Simulation summary

At the PET-OMAD-S (machine-learned potential) level, NaGaO2 (Pna2_1) shows a volume per atom of 13.3 Å^3/atom. Experimentally, NaGaO2 (Pna21) has a volume of 13.12 Å³/atom (diffraction). At the LDA level, SnGe4Si7 (Cm) shows a volume per atom of 21.2 Å^3/atom.